compound; space group; case; expt.; functional; volume [Å³/atom]
Sc3CoC4; #71; biaxial ε∥ = +1.5%, (001) plane; unstrained Sc3CoC4 (Immm): volume 11.11 Å³/atom (293 K, diffraction); GGA-PBEsol; 11.1
Au2Ag7Sn3; Amm2; -; -; GGA-PBEsol; 18.8
ZrTiO4 (zirconium titanate); #26; -; -; rigid-ion Morse (force field); 11.9
RuPtAgAl; #216; -; -; r²SCAN; 14.8
GeSc2Se2Te2; #44; under 2 GPa pressure; -; GGA-PBEsol; 24.5
KPtS6I; #149; biaxial ε∥ = +1.5%, (10-10) plane; -; GGA-PBEsol; 27.3
alpha-quartz silica; #154; biaxial ε∥ = +3.6%, (0001) plane; unstrained SiO2 (P3221): volume 12.58 Å³/atom (298 K, diffraction); GGA-PBEsol; 13.8
Ge2BiSb3Te8; #8; under 1.5 GPa pressure; -; PET-OMat-S (machine-learned potential); 29.8
Ta6O; C2/m; -1% biaxial strain in the (001) plane; -; MACE-MPA-0 (machine-learned potential); 16.5
TiWAl; #42; -2.4% strain applied along the [010] axis; -; GGA-PBE; 15.9
Ga3AsP2O12; C2; -; -; r²SCAN; 13.2
ZrTi3Si2Ge2; #6; under 8 GPa pressure; -; r²SCAN; 15.3
Ni2GaBi; #31; biaxial ε∥ = +1.6%, (001) plane; -; GGA-PBE; 16.6
WMoO6; #103; biaxial ε∥ = -0.75%, (001) plane; -; r²SCAN; 13.4
TiNbC2; #166; -; -; GGA-PBE; 10.7
Sn7Si; #8; -; -; r²SCAN; 33.1
CdSnO2; P4mm; -; -; LDA; 15.8
B3As2Sb; #156; -2.4% strain applied along the [0001] axis; -; MACE-MPA-0 (machine-learned potential); 15.2
rock-salt HfC; Fm-3m; -; -; GGA-PBEsol; 12.3
calcite-type indium borate; -; biaxial ε∥ = -3%, (10-10) plane; unstrained InBO3 (R-3c): volume 10.36 Å³/atom (296 K, diffraction); r²SCAN; 10.2
δ3-molybdenum mononitride; -; -; volume 10.01 Å³/atom (diffraction); PET-MAD-S 1.6 (machine-learned potential); 10.1
1T-SnSe2; P-3m1; +1% biaxial strain in the (0001) plane; unstrained SnSe2 (P-3m1): volume 25.74 Å³/atom (diffraction); PET-OMat-S+D3(BJ) (machine-learned potential); 25.3
Ga2TeSe; #156; -; -; MACE-MPA-0+D3(BJ) (machine-learned potential); 26.9
Sn4Ge3C; P-43m; at 4.5 GPa; -; SevenNet-0 (machine-learned potential); 24.0
Zn3Ge; I4/mmm; -; -; AM05; 15.0
LaHfNO2; #51; -; -; r²SCAN; 14.1
WSSe; R3m; -; -; optB88-vdW; 19.8
MoGeSi; #107; +1.5% strain applied along the [110] axis; -; PET-OMAD-S (machine-learned potential); 14.2
In4Se3S; #164; P-3m1 atomic arrangement with 17% mixed pairs; -; rev-vdW-DF2; 29.2
Nb2VCo9; #186; -; -; GGA-PBE; 12.1
La3TaO7; #65; -; -; SevenNet-l3i5 (machine-learned potential); 15.6
VMoC; #156; -; -; GGA-PBE; 11.8